## BaAuBi(0001) surface (P-6m2, hexagonal)
r²SCAN+rVV10 results
workfunction: 1.48 eV

## RbCdBr3 (Pnma)
HSE06 results
calculated electronic band gap: 4.09 eV

## S-phase MgCuAl2
r2SCAN results
total magnetic moment per atom: 0.00 μB/atom

## Cs2Sn2O3 (I213, cubic)
r2SCAN results
volume per atom: 26.1 Å^3/atom
observed: Cs2Sn2O3 (Pnma): volume 26.63 Å³/atom (diffraction)

## Nb3Au2(112) surface (I4/mmm, tetragonal)
r²SCAN+rVV10 results
surface energy σ: 2.25 J/m2

## YZrF7 (P42nm)
r2SCAN results
formation energy from the elements: -4.21 eV per atom

## CsPt2Ge2 (Fmmm, orthorhombic)
PBE results
total magnetic moment per atom: 0.00 μB/atom

## BaGa2H2(11-22) surface (P-3m1, trigonal)
r²SCAN+rVV10 results
surface energy σ: 0.99 J/m2